PBE+U predicts that tetragonal Mn2Re2O7 (I4_1/amd) has a unit-cell parameter a of 7.207 Å and a unit-cell parameter c of 10.25 Å. PBEsol gives rutile-type RuO2 (uniaxial strain ε = +0.5% along [001]) a unit-cell parameter a of 4.458 Å, a unit-cell parameter c of 3.107 Å, a theoretical density of 7.157 g/cc, an average nearest-neighbor distance of 1.932 Å, a shortest O nearest-neighbour distance of 1.932 Å and a longest center-to-vertex distance in the O coordination polyhedron of 1.975 Å. Experimentally, unstrained RuO2 (P42/mnm) has a = 4.497, c = 3.105 Å (diffraction). Experimentally, unstrained RuO2 (tetragonal, P42/mnm) has a density of 7.05 g/cm³ (298 K). rVV10 predicts that orthorhombic Sn2SSe (Pmn2_1) (under an applied pressure of 1.5 GPa) has a unit-cell parameter a of 4.130 Å, a lattice parameter b of 11.49 Å, a unit-cell parameter c of 4.422 Å, a theoretical density of 5.517 g/cc and an average nearest-neighbor distance of 2.738 Å. LDA predicts that tetragonal MgIn2SiO6 (I4/m) has a unit-cell parameter a of 5.221 Å, a unit-cell parameter c of 7.143 Å, a theoretical density of 6.449 g/cc and an average nearest-neighbor distance of 1.859 Å. PBE gives cubic CsPbBr3 (under biaxial strain of -1% in the (111) plane) a unit-cell parameter a of 5.992 Å, a theoretical density of 4.476 g/cc, an average nearest-neighbor distance of 3.238 Å, a shortest Pb nearest-neighbour distance of 2.996 Å, a longest center-to-vertex distance in the Pb coordination polyhedron of 2.996 Å and a (111) out-of-plane strain of 1.314 %. Experimentally, unstrained CsPbBr3 (cubic perovskite, Pm-3m) has a = 5.874 Å. Experimentally, unstrained CsPbBr3 (orthorhombic, Pnma) has a density of 4.86 g/cm³. PBEsol predicts that rhombohedral Ni3Ag3In2 (R3m) (under an applied pressure of 20 GPa) has a unit-cell parameter a of 4.244 Å, a unit-cell parameter c of 20.82 Å, a theoretical density of 11.19 g/cc, an average nearest-neighbor distance of 2.539 Å and an average distance from the In site to its 14 nearest neighbors of 2.773 Å. PBE predicts that Bi-IV (Cmce) (+1% biaxial strain in the (001) plane) has a unit-cell parameter a of 11.68 Å, a lattice parameter b of 6.870 Å, a unit-cell parameter c of 6.589 Å, a theoretical density of 10.50 g/cc, an average nearest-neighbor distance of 3.324 Å and a shortest Bi nearest-neighbour distance of 3.310 Å. Experimentally, Bi (Cmce) has a = 4.53, c = 4.87 Å (film, 1 layer, 295 K, STM, on the paper's own axes). Experimentally, unstrained Bi (phase not stated) has a density of 9.8 g/cm³ (solid phase). PBEsol predicts that Nb3CS2 (P-3m1) has a unit-cell parameter a of 3.137 Å, a unit-cell parameter c of 19.72 Å, a theoretical density of 7.013 g/cc, an average nearest-neighbor distance of 2.376 Å, a shortest C nearest-neighbour distance of 2.156 Å and a longest center-to-vertex distance in the C coordination polyhedron of 2.235 Å. r2SCAN predicts that SnPbSi2Ge4 (I-4) (-1% biaxial strain in the (001) plane) has a unit-cell parameter a of 5.825 Å, a unit-cell parameter c of 11.73 Å, a theoretical density of 5.612 g/cc, an average nearest-neighbor distance of 2.468 Å, a shortest Si nearest-neighbour distance of 2.400 Å and a longest center-to-vertex distance in the Si coordination polyhedron of 2.408 Å. PBE gives FeGa3 (P42/mnm) a unit-cell parameter a of 6.266 Å, a unit-cell parameter c of 6.566 Å, a theoretical density of 6.827 g/cc, an average nearest-neighbor distance of 2.382 Å, a shortest Ga nearest-neighbour distance of 2.366 Å and a longest center-to-vertex distance in the Ga coordination polyhedron of 2.499 Å. In the lab, FeGa3 (P42/mnm) shows a = 6.253, c = 6.546 Å (1.5 K, neutron powder diffraction). PBE+D3(BJ) predicts that Te-I (uniaxial strain ε = +1% along [11-20]) has a unit-cell parameter a of 4.312 Å, a unit-cell parameter c of 5.959 Å, a theoretical density of 6.584 g/cc, an average nearest-neighbor distance of 2.914 Å, a shortest Te nearest-neighbour distance of 2.914 Å and a longest center-to-vertex distance in the Te coordination polyhedron of 2.917 Å. Measurements on unstrained Te (A8, P3121) find a = 4.45, c = 5.88 Å. Measurements on unstrained Te (hexagonal-rhombohedral, metallic, P3121) find a density of 6.24 g/cm³. r2SCAN predicts that In2AlAs2P (P3m1) (at 3 GPa) has a unit-cell parameter a of 4.111 Å, a unit-cell parameter c of 10.08 Å, a theoretical density of 4.925 g/cc, an average nearest-neighbor distance of 2.466 Å and an average distance from the P site to its 4 nearest neighbors of 2.474 Å. PBE predicts that Sr2TiHfO6 (Amm2) has a unit-cell parameter a of 8.001 Å, a lattice parameter b of 5.765 Å, a unit-cell parameter c of 5.820 Å, a theoretical density of 6.156 g/cc, an average nearest-neighbor distance of 2.087 Å and a shortest Sr nearest-neighbour distance of 2.667 Å. PBEsol gives trigonal Co5Ag2Cu (P3m1) (under biaxial strain of -1.5% in the (0001) plane) a unit-cell parameter a of 2.545 Å, a unit-cell parameter c of 17.06 Å, a theoretical density of 9.961 g/cc, an average nearest-neighbor distance of 2.465 Å, a shortest Co nearest-neighbour distance of 2.391 Å and a longest center-to-vertex distance in the Co coordination polyhedron of 2.751 Å. rev-vdW-DF2 predicts that monoclinic Ga3AlB2N6 (Cm) has a unit-cell parameter a of 14.05 Å, a lattice parameter b of 2.848 Å, a unit-cell parameter c of 8.001 Å, a theoretical density of 4.082 g/cc, an average nearest-neighbor distance of 1.659 Å and an angle between the a and c axes of the conventional cell of 119.8 deg. PBEsol gives orthorhombic Mn2FePtNi12 (Pmmm) (under biaxial strain of -1% in the (010) plane) a unit-cell parameter a of 3.481 Å, a lattice parameter b of 7.148 Å, a unit-cell parameter c of 7.012 Å, a theoretical density of 10.14 g/cc, an average nearest-neighbor distance of 2.459 Å and a shortest Fe nearest-neighbour distance of 2.451 Å.